PET-MAD-S 1.6+D3(BJ) (machine-learned potential) run on Al₂GaIn₂Sb₅ [Imm2] (remark: without LO-TO splitting) finished: highest optical phonon frequency at Γ = 315 cm^-1
r2SCAN meta-GGA run on Ge₃As₄ [P4̄3m] finished: V/N = 23 Å³/atom
PET-OMat-S (machine-learned potential) run on Ga3BP3Sb [Pmm2], Si substituting for P (site 3 of 3), 1 in 12 finished: energy of substitution = 0.5 eV
DFT (PBE) run on Al₄InScN₆ [Cm] finished: calculated bandgap = 2.7 eV
r2SCAN meta-GGA run on CaCsCl₃ [Cmmm], neutral Li in an interstitial position, under -1.5% of biaxial strain in the (110) plane (on the ordered crystal's own axes), 30-atom cell, from the pure elements (remark: doubtful: it includes the strain energy of another functional's geometry) finished: E_form = 2.1 eV
DFT (PBEsol) run on AlInTi₄C₂ [P6̄m2], neutral Ti-on-In antisite, under -1.5% of biaxial strain in the (0001) plane, 32-atom cell finished: mean outward NN displacement Δr around the defect = -0.006 angstrom, largest displacement of a host atom = 0.025 angstrom
r2SCAN meta-GGA run on Hf3TiC4 [C2/m], neutral Hf-on-Ti antisite, 32-atom cell finished: mean density of states in a window of roughly ±0.4 eV centred on EF = 0.128 states/eV per atom
LAK run on fcc Ir finished: V/N = 15 Å³/atom [experiment: volume = 14.15 Å³/atom (diffraction)]
PET-MAD-S 1.6 (machine-learned potential) run on CsCl-type CdSc, (110) facet, 9.9 Å film finished: surface energy per unit area = 1.2 J/m^2
DFT (PBEsol) run on ZrN [P6₃/mmc], neutral O in an interstitial position, 36-atom cell finished: mean density of states in a window of roughly ±0.4 eV centred on EF = 0.254 states/eV per atom
DFT (PBE) run on Ti₆BSn₂ [P6̄2m], Al substitutional on Sn, 1 in 6 finished: unit-cell edge length a = 7.155 angstrom, unit cell dimension c = 3.407 angstrom, average bond length at the dopant site (9 nearest neighbors) = 2.811 angstrom, ΔV/V (per-atom volumes) = -1.250 %
DFT (PBEsol) run on Ti₃TaSi₄ [Pmmm], neutral O in an interstitial position, 32-atom cell finished: mean density of states in a window of roughly ±0.4 eV centred on EF = 0.568 states/eV per atom
r2SCAN+D3(BJ)-ATM run on Ti₄O₅ [I4/m], (100) facet, 9.9 Å film finished: electron work function = 2.3 eV
DFT (PBEsol) run on ThSi₂ [I4₁/amd], neutral Si vacancy defect, 30-atom cell finished: mean density of states in a window of roughly ±0.4 eV centred on EF = 0.672 states/eV per atom
HSE06 hybrid DFT run on Sn3S2TeSe3, sheet (remark: doubtful) finished: conduction band minimum below the vacuum level = 5.2 eV
B3LYP run on BN [Fmm2], under +0.75% of biaxial strain in the (010) plane finished: calculated largest gap near EF = 5.071 eV, calculated E_gap (HOMO-LUMO) = 5.071 eV [experiment: unstrained BN (h-BN, P63/mmc): band gap = 6.1 eV]
DFT (PBEsol) run on Pd₄TeSe₃S₄ [P1] finished: average nearest-neighbor distance around Te (CN = 3) = 2.522 angstrom
DFT (PBE) run on CsGaS2-mC16 [C2/c], (001) surface, 11.0 Å film finished: ionization potential (IP) = 5.2 eV
HSE06 hybrid DFT run on TiO₂ [P3₁21], (101̄1) facet, 3.9 Å film finished: calculated bandgap = 4.3 eV [experiment: bulk TiO2 (anatase, I41/amd): band gap = 3.2 eV]
DFT (PBE) run on B2NP [Cm] finished: unit-cell edge length a = 15.00 angstrom, unit-cell edge length b = 2.907 angstrom, unit cell dimension c = 5.076 angstrom
PET-OMAD-S+D3(BJ) (machine-learned potential) run on Bi₃SbSe₂Te₄ [Cm] finished: B0 = 44 GPa
r2SCAN meta-GGA run on Sn3CGe2 [P3m1], Sb substituting for Sn (next to 4 Ge), 1 in 12 finished: mean density of states in a window of roughly ±0.4 eV centred on EF = 0.171 states/eV per atom
DFT-LDA run on Ag2Al2Se3S [C2] finished: ΔEf = -0.7 eV per atom
DFT (PBE) run on wurtzite BAs [P63mc], S substituting for As, under -2% of biaxial strain in the (0001) plane, 1 in 18 finished: energy of substitution = 1.5 eV